Sr3AlO4F (I4/mcm) | hybrid DFT (HSE06) | theoretical bandgap energy: 5.9 eV
Eu₂Ag₆AlGa₃ (P6̄m2) | DFT (r2SCAN) | D(E) averaged from about 0.4 eV below to about 0.4 eV above EF: 1.201 states/eV per atom | DOS spin polarization near EF: 66.63 % | maximum local spin moment: 6.985 μB
TiPdGe (P6̄2m) | hybrid DFT (HSE06) | atomic volume: 15 Å^3/atom [measured: volume 15.52 Å³/atom (293 K, diffraction)]
Ga₂S₃ (R3̄c) | DFT (r2SCAN) | atomic volume: 18 Å^3/atom [measured: Ga2S3 (Cc): volume 21.34 Å³/atom (294 K, diffraction)]
Lu₈Si₅C (I4̄), using the Sc₈Si₅C cell parameters | DFT-PBEsol | D(E) averaged from about 0.4 eV below to about 0.4 eV above EF: 0.412 states/eV per atom
CaLa₂Zn (P4/mmm) | OFR2 | D(E) averaged from about 0.4 eV below to about 0.4 eV above EF: 1.228 states/eV per atom
K₂SeI₄ (I4/mmm) | optB88-vdW | frequency of the lowest Γ-point optical mode (negative values denote imaginary frequencies): 35.66 cm-1
Hg₂InAlI₄ (P1), +2.25% (001) biaxial strain | DFT (LDA) | atomic volume: 36 Å^3/atom
Pd₆Au₂Zn₃Cd (I4mm) | DFT-PBEsol | atomic volume: 15 Å^3/atom
TaNb₂Mo (Immm) | r2SCAN+SOC | atomic volume: 17 Å^3/atom
TlGa₃Al₂As₆ (P3m1) | HISS | electron band mass: 0.11 m0
TiO2 (P3221) | PET-OMat-S+D3(BJ) (machine-learned potential) | atomic volume: 17 Å^3/atom [measured: TiO2 (P42/mnm): volume 10.38 Å³/atom (diffraction)]